{"compound": "Co2PtNiSi4", "space_group": "Pm, No. 6", "system": "pressurized to 1.5 GPa", "method": "PBE", "average DOS within approximately ±0.2 eV of the Fermi level [states/eV per atom]": 0.312}
{"compound": "Al3AsSb2", "space_group": "P3m1, No. 156", "system": "-2% (10-10) biaxial strain", "method": "PBEsol", "directional harmonic mean hole mass ⟨1/m_h*⟩⁻¹ [m_0]": 0.188, "strain energy per atom [meV/atom]": 8.056, "average in-plane stress (tensile positive) [GPa]": -2.385}
{"compound": "IrPd3Si4", "space_group": "Pm, No. 6", "method": "PBE", "mean bond length between the Pd site and its 10 nearest neighbours [angstrom]": 2.686}
{"compound": "TaSnS3Se", "system": "sheet, +1% biaxial strain in its plane", "method": "PW91", "calculated energy gap [eV]": 0.0}
{"compound": "Cs2TiF6", "space_group": "P-3m1", "method": "PBE", "isotropic shear modulus μ (Hill approximation) [GPa]": 7.22, "E_VRH [GPa]": 19.06, "elastic tensor component C11 [GPa]": 37.29, "elastic tensor component C12 [GPa]": 15.77, "elastic tensor component C13 [GPa]": 9.78}
{"compound": "W4Se7Te", "space_group": "Pm, No. 6", "method": "GFN1-xTB (tight binding)", "calculated energy gap [eV]": 1.0}
{"compound": "cobalt (Co)", "space_group": "Fm-3m, No. 225", "method": "SCAN", "average DOS within approximately ±0.2 eV of the Fermi level [states/eV per atom]": 0.592, "Fermi velocity averaged over the Fermi surface [10⁵ m/s]": 5.469, "near-E_F spin polarization [%]": -56.69, "largest on-site spin moment [Bohr magnetons]": 1.847, "observed": "Co (cubic close-packed (fcc), nanocrystalline, Fm-3m): ordered moment = 1.8 μB (film, 21.6 nm, for Co, 300 K, SQUID magnetometry)"}
{"compound": "Bi3V3N8", "space_group": "Pm, No. 6", "method": "SevenNet-0 (machine-learned potential)", "remark": "doubtful: it relaxed to a cell whose proportions differ from the given one's by over 8%", "wavenumber of the lowest-lying optical phonon at the Brillouin zone centre (negative if imaginary) [1/cm]": -65.68}